DFT results

r²SCAN gives Hf₄SiBi₂ [I4/mcm, No. 140] a heat of formation of -0.47 eV atom⁻¹.
r²SCAN gives NaFe₂O₄ [P-1, No. 2] a calculated density of 3.99 g cm⁻³, an energy relative to the most stable decomposition products of 71 meV atom⁻¹ and a cohesive energy per atom of 4.69 eV atom⁻¹.
r²SCAN gives LaCoSi [I4₁md, No. 109] a calculated density of 6.00 g cm⁻³, an energy relative to the most stable decomposition products of 152 meV atom⁻¹, a cohesive energy per atom of 4.93 eV atom⁻¹ and an electronic density of states at the Fermi level N(EF) of 0.61 per eV per atom.
r²SCAN gives Re₃Al [Fm-3m, No. 225] a calculated E_gap of 0.00 eV.
r²SCAN predicts that La₂LuTiO₆ [P2₁/c, No. 14] has a mean atomic volume of 13.5 Å³ per atom.
r²SCAN gives Na2CoO3 [Cc] a heat of formation of -1.44 eV atom⁻¹.
HSE06 gives TlCuAu2S2 [Cmce] a mean atomic volume of 28.6 Å³ per atom.
DD-r²SCANH gives fluoborite (Mg₃(BO₃)F₃) a calculated E_gap of 10.54 eV.
HSE06 gives KPt₂ScO₆ [C2/m, No. 12] a calculated direct gap Eg^dir of 3.92 eV.
r²SCAN predicts that LiCoGe [P4/nmm, No. 129] has a calculated density of 5.25 g cm⁻³, an energy relative to the most stable decomposition products of -2 meV atom⁻¹, a cohesive energy per atom of 3.62 eV atom⁻¹ and an electronic density of states at the Fermi level N(EF) of 0.28 per eV per atom.
PBE predicts that KAgF₄ (potassium tetrafluoroargentate(III)) [P4/mmm, No. 123] has a mean atomic volume of 20.3 Å³ per atom. Experiment gives KAgF4 (I4/mcm) a volume of 16.17 Å³/atom (diffraction).
r²SCAN predicts that BaFeNiSb₂ [I-4m2, No. 119] has a mean atomic volume of 24.3 Å³ per atom.
r²SCAN+rVV10 gives U₂O₃Cl₄ [C2/m, No. 12] a calculated density of 5.43 g cm⁻³, an energy relative to the most stable decomposition products of -25 meV atom⁻¹ and a cohesive energy per atom of 5.62 eV atom⁻¹.
r²SCAN+rVV10 predicts that Na3I6Br [C2/m] (no spin) has a calculated density of 4.12 g cm⁻³ and a cohesive energy per atom of 2.26 eV atom⁻¹.
r²SCAN+rVV10, averaged at 300 K gives CuNbS₃ [Pnma, No. 62] an average hole effective mass of 1.13 m_0.
HSE06 gives Sr₂RuH₆ [Fm-3m, No. 225] a calculated E_gap of 3.64 eV.
HSE06 predicts that BaHg2P2 [I41/amd] has a calculated direct gap Eg^dir of 1.36 eV.
r²SCAN gives Li₂EuGe [Fm-3m, No. 225] a modulus of rigidity (G) of 26.1 GPa and an elastic modulus (E) of 64 GPa.
r²SCAN predicts that CoFeO₂(OH)₂ [Pm, No. 6] has a site magnetic moment (max.) of 3.73 Bohr magnetons, a μ_0M_s of 0.00 T and an energy by which FM order is favored over the best competing order of -62 meV per magnetic atom.
r²SCAN, harmonic gives Ra2AcTaO6 [I4/m] a lowest zone-center optical phonon frequency from r2SCAN (imaginary modes shown as negative) of -20 cm⁻¹, a r2SCAN wavenumber of the highest optical mode at Γ excluding the non-analytical term of 775 cm⁻¹, a DFT (r2SCAN) frequency of the lowest-lying period-doubling lattice mode (imaginary taken as negative) of 35 cm⁻¹, a most negative vibrational frequency with the r2SCAN meta-GGA (0 if all frequencies are real) of -20 cm⁻¹ and a maximum phonon frequency (r2SCAN) of 775 cm⁻¹.
PBE gives Ti₂Ni₄Al₃ [R-3m, No. 166] a heat of formation of -0.56 eV atom⁻¹.
r²SCAN predicts that Na5LuO4 [C2] has a mean atomic volume of 15.3 Å³ per atom.
HSE06 gives TlOCN [Ima2] a calculated E_gap of 3.41 eV.
r²SCAN predicts that ZrV₂B₆ [P6/mmm, No. 191] has a calculated density of 5.56 g cm⁻³, an energy relative to the most stable decomposition products of 35 meV atom⁻¹, a cohesive energy per atom of 6.63 eV atom⁻¹ and an electronic density of states at the Fermi level N(EF) of 0.31 per eV per atom.